Computed values

Fe3CoPdCu intermetallic (#38) | PET-OMat-S (machine-learned potential) | bulk modulus B0: 145 GPa
ordered Ga0.25Sc0.75N (#65) | GGA-PBE | bulk modulus B0: 195 GPa
InGa5Al2P8 (indium gallium aluminum phosphide) (#8) | GFN1-xTB (tight binding) | bulk modulus B0: 71 GPa
ZrMoS4 (zirconium molybdenum sulfide) (#187) | GFN1-xTB (tight binding) (remark: doubtful: it relaxed to a cell whose proportions differ from the given one's by over 8%) | bulk modulus B0: 52 GPa
cubic barium titanate, initial space group: Pm-3m | GGA-PBE | bulk modulus B0: 163 GPa [experiment: bulk modulus = 200 GPa (cubic perovskite)]
alpha-cristobalite silica (#92) | rigid-ion Morse (force field) | bulk modulus B0: 17 GPa [experiment: bulk modulus = 16.4 GPa (single crystal, Brillouin scattering)]
zinc-blende GaP (F-43m) | GGA-PBE | bulk modulus B0: 75 GPa [experiment: bulk modulus = 89 GPa (cubic)]
ordered GaSe0.75S0.25 (#156) | PET-OMAD-S+D3(BJ) (machine-learned potential) | bulk modulus B0: 38 GPa
Hg5S4Se (R3m) | Stillinger-Weber (force field) | bulk modulus B0: 65 GPa
ScYAlInO6 (R3) | SevenNet-0 (machine-learned potential) | bulk modulus B0: 129 GPa
Zr2MoWSi8 (C222) | MACE-MPA-0 (machine-learned potential) | bulk modulus B0: 177 GPa
GeSc2Sb2Te7 (P3m1) | rVV10 | bulk modulus B0: 37 GPa
La2RuAlO6 (Fm-3m) | MACE-MPA-0 (machine-learned potential) | bulk modulus B0: 192 GPa
Ta5NbC3N3 (Imm2) | PET-OMat-S (machine-learned potential) | bulk modulus B0: 286 GPa
Ba2SnS4 (barium tin sulfide) (#40) | PET-MAD-S 1.6 (machine-learned potential) | bulk modulus B0: 31 GPa
MoSeTe (P-6m2) | rev-vdW-DF2 | bulk modulus B0: 45 GPa
InGaNSb (#123) | LDA | bulk modulus B0: 93 GPa
AlWMo intermetallic (#107) | PET-OMat-S (machine-learned potential) | bulk modulus B0: 190 GPa
Sn2PbSeTe2 (P-3m1) | PET-OMAD-S (machine-learned potential) | bulk modulus B0: 44 GPa
HfW2ZrN2 (hafnium tungsten zirconium nitride) (#99) | SevenNet-0 (machine-learned potential) (remark: doubtful: it relaxed to a cell whose proportions differ from the given one's by over 8%) | bulk modulus B0: 123 GPa
chalcopyrite magnesium silicon nitride | LDA | bulk modulus B0: 179 GPa [experiment: MgSiN2 (Pna21): bulk modulus = 184 GPa (powder)]
Se2MoO9 (P-3m1) | PET-OMat-S (machine-learned potential) | bulk modulus B0: 125 GPa
Hg2CdSeTe2 (#156) | PET-OMAD-S+D3(BJ) (machine-learned potential) | bulk modulus B0: 49 GPa
MgAuP (magnesium gold phosphide) (#189) | LDA | bulk modulus B0: 110 GPa
CuZn2O3 (I-4m2) | MACE-MPA-0 (machine-learned potential) | bulk modulus B0: 120 GPa
wurtzite CdTe (P63mc) | LDA | bulk modulus B0: 47 GPa [experiment: CdTe (zincblende, F-43m): bulk modulus = 42 GPa (powder, high-pressure XRD)]
Ta4C3Si (P63/mmc) | PET-MAD-S 1.6 (machine-learned potential) | bulk modulus B0: 218 GPa
SnNbGe2 (P3m1) | PET-OMAD-S (machine-learned potential) | bulk modulus B0: 59 GPa
ordered In0.5Ga0.5S (#160) | PBE+D3 | bulk modulus B0: 32 GPa
Pb2ScAsO6 (#225) | MACE-MPA-0 (machine-learned potential) | bulk modulus B0: 154 GPa
Pb4AsTe2Br (#2), P-1 configuration | PET-OMAD-S (machine-learned potential) | bulk modulus B0: 36 GPa
BaCaSn2O6 (barium calcium tin oxide) (#123) | rigid-ion Morse (force field) | bulk modulus B0: 156 GPa